{"formula": "tetragonal ordered In0.5Al0.5Sb", "sg": "#115", "xc": "HSE06 hybrid DFT", "remark": "doubtful: it includes the strain energy of another functional's geometry", "energy relative to the ordered F-43m structure [meV atom⁻¹]": -8.027}
{"formula": "ZrHfO4", "sg": "P4/mmm", "xc": "r2SCAN meta-GGA", "computed Eg [eV]": 3.85}
{"formula": "orthorhombic Cu2NiO4", "sg": "#74", "case": "biaxial ε∥ = -1%, (001) plane", "xc": "DFT (PBE)", "density of states within about 0.4 eV of the Fermi energy [states/eV per atom]": 0.666, "strain energy [meV atom⁻¹]": 0.882, "average in-plane stress (tensile positive) [GPa]": -1.515}
{"formula": "monoclinic Y3ScSi6N8O6", "sg": "#8", "case": "uniaxial [100] strain of -1%", "xc": "DFT (PBEsol)", "lattice parameter a [angstrom]": 10.52, "b-axis length [angstrom]": 10.73, "c-axis lattice parameter [angstrom]": 4.854, "mass density [g/cm3]": 4.170, "average nearest-neighbour interatomic distance [angstrom]": 1.781, "shortest Y–X distance (X in the first shell) [angstrom]": 2.321}
{"formula": "rock-salt zirconium(IV) carbide", "case": "uniaxial [001] strain of +3%", "xc": "r2SCAN meta-GGA", "density of states within about 0.2 eV of the Fermi energy [states/eV per atom]": 0.135}
{"formula": "Al3As2Sb", "sg": "I-4m2", "case": "-1% biaxial strain in the (001) plane", "xc": "DFT (PBE)", "remark": "doubtful", "static relative permittivity": 12.5}
{"formula": "orthorhombic carbon dioxide", "sg": "#33", "xc": "DFT (PBE)", "heat of formation [eV per atom]": -0.88}
{"formula": "Ga3Se2S", "case": "sheet", "xc": "DFT (PBEsol)", "electron effective mass [m0]": 0.18}
{"formula": "trigonal InAl2NP2", "sg": "#156", "xc": "PBEsol+D3(BJ)", "cell volume per atom [Å^3/atom]": 18.0}
{"formula": "rhombohedral SrV4O11", "sg": "#166", "xc": "PBE+U", "lattice parameter a [angstrom]": 5.455, "c-axis lattice parameter [angstrom]": 26.51}
{"formula": "tetragonal Pt2Ru3", "sg": "#139", "xc": "SevenNet-l3i5 (machine-learned potential)", "cell volume per atom [Å^3/atom]": 14.7}
{"formula": "tetragonal FeGa2Te4", "sg": "#111", "case": "P = 6 GPa", "xc": "DFT (PBE)", "cell volume per atom [Å^3/atom]": 27.1}
{"formula": "ScMg2", "sg": "I41/amd", "xc": "DFT (PBE)", "heat of formation [eV per atom]": 0.00}
{"formula": "monoclinic Hf2Ti3NbN6", "sg": "#12", "case": "+2% (001) biaxial strain, out-of-plane dimension fixed", "xc": "PET-MAD-S 1.6 (machine-learned potential)", "strain energy [meV atom⁻¹]": 14.76, "average in-plane stress (tensile positive) [GPa]": 10.67}
{"formula": "gamma-InSe", "sg": "R3m", "case": "-0.8% uniaxial strain along [11-20]", "xc": "HSE06+D3(BJ)-ATM", "remark": "doubtful: it includes the strain energy of another functional's geometry", "strain energy [meV atom⁻¹]": -0.573}
{"formula": "hexagonal NbMoPt6", "sg": "#187", "case": "uniaxial [0001] strain of -2%", "xc": "rev-vdW-DF2", "density of states within about 0.2 eV of the Fermi energy [states/eV per atom]": 0.670, "strain energy [meV atom⁻¹]": 6.913, "uniaxial tensile stress (negative in compression) [GPa]": -7.160}
{"formula": "orthorhombic MoZr4N5", "sg": "#71", "xc": "vdW-DF-cx", "remark": "doubtful: it includes the strain energy of another functional's geometry", "heat of formation [eV per atom]": -1.85}
{"formula": "monoclinic TiV3O8", "sg": "#10", "case": "biaxial ε∥ = -0.75%, (001) plane", "xc": "CHGNet 0.3.0 (machine-learned potential)", "strain energy [meV atom⁻¹]": 0.639, "average in-plane stress (tensile positive) [GPa]": -1.305}
{"formula": "Ge3SiO8", "sg": "C2/m", "case": "+1% uniaxial strain along [001]", "xc": "r2SCAN meta-GGA", "lattice parameter a [angstrom]": 8.655, "b-axis length [angstrom]": 5.647, "c-axis lattice parameter [angstrom]": 4.406, "mass density [g/cm3]": 5.767, "average nearest-neighbour interatomic distance [angstrom]": 1.824, "shortest Ge–X distance (X in the first shell) [angstrom]": 1.853}
{"formula": "Sc3In2AlN6", "sg": "C2/m", "case": "-2.4% biaxial strain in the (001) plane, other dimensions held", "xc": "DFT (PBEsol)", "electron effective mass [m0]": 0.50}
{"formula": "trigonal ordered In0.25Ga0.25Al0.5N", "sg": "#156", "xc": "DFT-LDA", "cell volume per atom [Å^3/atom]": 11.6}
{"formula": "BN", "sg": "Fmm2", "case": "-0.75% biaxial strain in the (010) plane", "xc": "GFN1-xTB (tight binding)", "cell volume per atom [Å^3/atom]": 9.2, "experiment": "unstrained BN (F-43m): volume = 5.91 Å³/atom (diffraction)"}
{"formula": "trigonal ordered Si0.5Sn0.5", "sg": "#156", "case": "biaxial ε∥ = +3%, (0001) plane", "xc": "DFT (PBE)", "computed Eg [eV]": 0.00}
{"formula": "alpha-molybdic anhydride", "case": "uniaxial [100] strain of +1%", "xc": "DFT-LDA", "cell volume per atom [Å^3/atom]": 12.0, "experiment": "unstrained MoO3 (Pnma): volume = 12.68 Å³/atom (diffraction)"}
{"formula": "tetragonal BaCuHfO4", "sg": "#107", "case": "P = 8 GPa", "xc": "DFT (PBE)", "cell volume per atom [Å^3/atom]": 13.0}
{"formula": "HfSn3O8", "sg": "Pmmm", "case": "at 6 GPa", "xc": "DFT (PBEsol)", "maximum first-shell O–neighbour separation r_max [angstrom]": 2.192, "relative change in volume ΔV/V0 [%]": -2.487}
{"formula": "hexagonal Cu3S2Se", "sg": "#187", "xc": "DFT (PBEsol)", "heat of formation [eV per atom]": -0.20}
{"formula": "tetragonal ordered AlAs0.5Sb0.5", "sg": "#115", "case": "at the lattice parameters of Ga2AsSb", "xc": "PET-OMat-S (machine-learned potential)", "lowest zone-centre optic mode frequency (negative when imaginary) [cm^-1]": 78.42}
{"formula": "trigonal ordered HgS0.5Te0.5", "sg": "#156", "case": "+2% (0001) biaxial strain, out-of-plane dimension fixed", "xc": "DFT (PBEsol)", "strain energy [meV atom⁻¹]": 6.812, "average in-plane stress (tensile positive) [GPa]": 1.953}
{"formula": "CrTi2VC4", "sg": "C2/m", "case": "-1.6% biaxial strain in the (100) plane", "xc": "GFN1-xTB (tight binding)", "strain energy [meV atom⁻¹]": 4.397, "average in-plane stress (tensile positive) [GPa]": -6.996}
{"formula": "B2 cobalt monoaluminide", "sg": "#221", "xc": "DFT (PBEsol)", "C44 [GPa]": 152.8, "Poisson's ratio (Voigt–Reuss–Hill average)": 0.249, "polycrystalline longitudinal sound velocity [km s⁻¹]": 7.476, "S-wave velocity of the polycrystalline material [km s⁻¹]": 4.322, "Debye temperature (elastic) [K]": 635.8, "experiment": "Debye temperature = 630 K (calorimetric, adiabatic low-temperature calorimetry)"}
{"formula": "delta-WN", "sg": "P-6m2", "xc": "MACE-MPA-0 (machine-learned potential)", "compression modulus [GPa]": 501, "experiment": "bulk modulus = 342 GPa (powder, hydrostatic volume compression)"}